DFT results

At the PBEsol level, GaInSb2 (C222) shows a bulk modulus of 57 GPa. According to PBE+D3, In2BP3 (I-4m2, tetragonal) has a bulk modulus of 80 GPa. According to HSE06, rock-salt LaSe has a calculated band gap of 0.00 eV. When it is measured, the band gap is 0 eV (NaCl type, a metal, no gap). At the PET-OMat-S (machine-learned potential) level, ScZnSb (F-43m, cubic) shows an elastic constant C11 of 53.62 GPa, an elastic constant C12 of 57.03 GPa and an elastic constant C44 of -13.88 GPa. At the r²SCAN+rVV10 level, AlN (biaxial ε∥ = +1%, (0001) plane) shows a mean electron effective mass of 0.30 m_e. At the PBE level, B2 ZrRu (Pm-3m) shows a bulk modulus of 186 GPa. At the CHGNet 0.3.0 (machine-learned potential) level, K2NaRhF6 (Fm-3m, cubic) shows a longitudinal speed of sound in a polycrystal of 4.225 km/s, a transverse speed of sound in a polycrystal of 2.060 km/s and an elastic Debye temperature of 277.0 K. According to PBE, zircon-type HfSiO4 has a volume of 10.9 Å³/atom. Experimentally, HfSiO4 (I41/amd) has a volume of 10.73 Å³/atom (diffraction). According to revTPSS, Sc2GaN3 (P-3m1) (on the lattice of Sc2InN3) has a calculated smallest direct gap of 1.986 eV. At the PBEsol level, ordered AlP0.5Sb0.5 (P-4m2, tetragonal) (+2% [100] uniaxial strain) shows a volume of 24.7 Å³/atom. At the LAK level, α-Ta shows a density of states within about 0.2 eV of the Fermi level of 1.245 states/eV per atom and a mean Fermi velocity of 5.863 10⁵ m/s. At the PET-OMat-S (machine-learned potential) level, CdCu2S2 (I4/mmm, tetragonal) shows an elastic constant C11 of 104.4 GPa, an elastic constant C12 of 33.74 GPa, an elastic constant C13 of 35.24 GPa, an elastic constant C33 of 92.44 GPa and an elastic constant C44 of -46.98 GPa.